Calculated properties

At the rev-vdW-DF2 level, SbSiTe3 (space group R-3, rhombohedral) shows a lattice parameter a of 7.235 Å, a unit cell dimension c of 21.27 Å, a density of 5.503 g/cc, a mean nearest-neighbour distance of 2.618 Å and an avg. NN distance (Te) of 2.551 Å. In experiments on it, a = 7.167, c = 21.186 Å (single crystal, 293 K, single-crystal X-ray diffraction).
According to PET-OMAD-S (machine-learned potential), Zr$_6$ZnSb$_2$ (zirconium zinc antimonide) (space group #189) has a formation energy of -0.56 eV/atom.